Simulation summary

TaN (P-62m) / r2SCAN / volume: 11.4 Å³/atom [expt.: volume = 11.34 Å³/atom (diffraction)]
Fe3Zn (Pm-3m) / PBEsol / volume: 11.4 Å³/atom
Ti2NiPt (P4mm, tetragonal) / r2SCAN / volume: 14.8 Å³/atom
Pb3Sn2SeTe4 (I4mm, tetragonal), -1.2% uniaxial strain along [100] / PET-OMAD-S (machine-learned potential) / volume: 31.4 Å³/atom
Hf2GaSb3 (P-4m2, tetragonal) / r²SCAN+SOC / volume: 22.1 Å³/atom
GeBiTe2Se (C2, monoclinic) / BEEF-vdW / volume: 35.8 Å³/atom
GaAl2N2P (Cm, monoclinic) / HSE06 / volume: 13.6 Å³/atom
LiK3S2 (P-4m2, tetragonal) / AM05 / volume: 29.7 Å³/atom
RaAuSeF (P4/nmm, tetragonal) / HSE06 / volume: 23.5 Å³/atom
KPd2H (Fd-3m, cubic) / LDA / volume: 16.0 Å³/atom
CsAlC2S2O4 (P-1, triclinic) / r2SCAN / volume: 17.7 Å³/atom
Pt8NiPd (P4/m, tetragonal), +0.8% biaxial strain in the (001) plane / PBEsol / volume: 14.6 Å³/atom